{"compound": "anti-Ruddlesden-Popper Ca4OSb2", "space_group": "I4/mmm", "system": "neutral Ca vacancy (VCa) (10-fold site), 35-atom supercell, referenced to the pure elements", "method": "vdW-DF", "E_f [eV]": 3.78}
{"compound": "MgO3Pb2", "space_group": "P4mm", "system": "As replacing O (AsO) (site 3 of 3), 8.33% As substitution", "method": "rev-vdW-DF2", "remark": "doubtful: the moment doesn't fit the electron count, so bands are partly filled on this k-mesh", "total spin magnetic moment of the cell [μ_B]": 0.875, "maximum local spin moment [μ_B]": 0.236}
{"compound": "InSb-I(110) surface", "system": "11.7 Å slab", "experiment": "electron affinity = 4.59 eV (single crystal, (110) face, photoelectric threshold minus gap)", "method": "revPBE", "E_vac − E_CBM [eV]": 3.87}
{"compound": "BaCl2", "system": "(10-10) thin film, about 14 Å thick, with fluorine in place of the outermost chlorine", "method": "GGA-PBEsol", "mean NN distance [Å]": 2.954, "separation of the outermost nuclei along the surface normal [Å]": 13.30, "shortest interatomic distance between a substituted site and the remainder of the film [Å]": 2.482}
{"compound": "sapphire (Al2O3)", "system": "(10-11) surface, 7.9 Å slab", "method": "GGA-PBE", "ionization potential (IP) [eV]": 7.32}
{"compound": "AsBeNa", "space_group": "P63/mmc", "method": "HSEsol", "calculated bandgap energy [eV]": 1.99}
{"compound": "CGePbSi", "space_group": "R3m", "method": "LDA", "N(E) within ~0.4 eV of E_F [states/eV per atom]": 0.074}
{"compound": "rock-salt ScS", "space_group": "Fm-3m", "system": "(110) surface, 3.6 Å film", "method": "BLYP", "work function [eV]": 2.65}
{"compound": "BaO6SrZr2", "space_group": "Amm2", "method": "BLYP", "m_e* [m₀]": 0.55}
{"compound": "GeSi3C3Sn", "space_group": "P3m1", "method": "LDA", "calculated bandgap energy [eV]": 0.00}
{"compound": "Ba2O6SnZr", "space_group": "Fm-3m", "experiment": "BaZr0.5Sn0.5O3 (alloy, Pm-3m): band gap = 4.2 eV (UV-vis diffuse reflectance at room temperature)", "method": "r²SCAN", "calculated bandgap energy [eV]": 4.77}
{"compound": "BiSb3Se3Te3", "space_group": "Pm", "system": "neutral Se antisite on the Te site (SeTe) (next to 2 Bi and 1 Sb), 40-atom supercell, referenced to the pure elements", "method": "PET-MAD-S 1.6+D3(BJ) (machine-learned potential)", "E_f [eV]": -0.22}